Computed values

| formula | space group | system | method | remark | result | expt. |
|---|---|---|---|---|---|---|
| Te2Se | P63mc | sheet, 4 layers | TASK | doubtful | conduction band minimum below the vacuum level 5.79 eV | - |
| MnTaTi2 | P4/mmm, #123 | (110) surface, 8.4 Å slab | rev-vdW-DF2 | - | work function φ 4.63 eV | - |
| ordered Mg0.5Hg0.5S | Pna21, #33 | (010) surface, 8.1 Å slab | HSE06 hybrid DFT | - | conduction band minimum below the vacuum level 3.85 eV | - |
| AgInMgSe3 | Cm, #8 | (010) surface, 8.5 Å slab | optB88-vdW | - | conduction band minimum below the vacuum level 4.35 eV | - |
| C4HfMoNb2 | C2/m, #12 | (010) surface, 4.7 Å slab | r2SCAN meta-GGA | - | ⟨d_NN⟩ 2.127 angstrom; slab thickness between the outermost nuclei 3.214 angstrom; minimum interatomic distance 2.081 angstrom | - |
| Hf3Zr2SSe9 | P3m1 | Bi substituting for Se (site 1 of 9), 1 in 36 | rVV10 | doubtful: the moment doesn't fit the electron count, so bands are partly filled on this k-mesh | cell spin magnetic moment 0.725 μ_B; highest spin magnetic moment among all atomic sites 0.181 μ_B | - |
| Mo4S5Se2Te | Pm, #6 | sheet, 3-layer slab | r²SCAN+D3(BJ)-ATM+SOC | doubtful | valence band maximum below the vacuum level 4.30 eV | - |
| scheelite-type O4VY | I41/a, #88 | (101) surface, 4.6 Å slab | HSE06 hybrid DFT | - | theoretical E_g (direct) 5.302 eV | bulk O4VY (I41/amd): band gap 3.5 eV |
| Mo3Nb4Ru7 | P2/m, #10 | tungsten on the molybdenum site (8-fold site), 1/6 substitution | r²SCAN+SOC | - | substitution energy E_sub -0.17 eV | - |
| VPtGa | I4mm | - | optB86b-vdW | doubtful: it includes the strain energy of another functional's geometry | heat of formation -0.45 eV atom⁻¹ | - |
| Ti2CrIr | P4/mmm | - | MS-PBEl | - | DOS within ~0.4 eV of E_F 0.857 states/eV per atom | - |
| CoK5O2Po | P4/mmm, #123 | - | EV93 | - | highest spin magnetic moment among all atomic sites 1.797 μ_B | - |
| AsCa2I | R-3m, #166 | - | CHGNet 0.3.0+D3(BJ) (machine-learned potential) | - | average volume per atom 29.0 Å³/atom | volume 31.10 Å³/atom (diffraction) |
| PdZn3 | I4/mmm, #139 | (100) surface, 5.7 Å slab | optB88-vdW | - | work function φ 4.42 eV | - |
| MoRh2Ti3 | P-3m1, #164 | (10-10) surface, 3.8 Å slab | DFT (PBEsol) | - | work function φ 4.00 eV | - |
| Sn2GeTe4 | C2/m | - | DFT-LDA | - | theoretical E_gap 0.00 eV | - |
| Hf2TiTaN | P4/mmm | neutral Ti-on-Ta antisite, 30-atom cell, from the pure elements | vdW-DF | doubtful: it includes the strain energy of another functional's geometry | formation energy -0.09 eV | - |
| Ba2NiO4 | I4/mmm | neutral Ni vacancy, 35-atom cell, from the pure elements | HSE06 hybrid DFT | doubtful: it includes the strain energy of another functional's geometry | formation energy 3.96 eV | - |
| Ca4CuSe5 | Immm, #71 | - | DFT-LDA | doubtful: it includes the strain energy of another functional's geometry | heat of formation -1.56 eV atom⁻¹ | - |
| TiCu2Ga | Fm-3m | Pt substituting for Cu, 1 in 16 | DFT-LDA | - | DOS within ~0.4 eV of E_F 0.429 states/eV per atom | - |
| Bi2CuPd9 | P4/mmm, #123 | neutral antisite copper on the bismuth sublattice, 24-atom supercell, referenced to the pure elements | MACE-MPA-0 (machine-learned potential) | - | formation energy 1.13 eV | - |
| BiF2Cl | - | (001) film, about 14 Å thick (on the ordered crystal's own axes) | HSE06 hybrid DFT | - | theoretical E_gap 4.51 eV | - |
| AlMn | Pm-3m, #221 | mercury on the aluminum site, 1/16 substitution | DFT (PBEsol) | - | DOS within ~0.4 eV of E_F 0.962 states/eV per atom; degree of spin polarisation around E_F -69.72 %; cell spin magnetic moment 30.46 μ_B; highest spin magnetic moment among all atomic sites 1.976 μ_B | - |
| Sr2Au3Sn4Ge | C222 | Cu substituting for Au (5-fold site), 1 in 9 | DFT (PBEsol) | - | DOS within ~0.4 eV of E_F 0.343 states/eV per atom | - |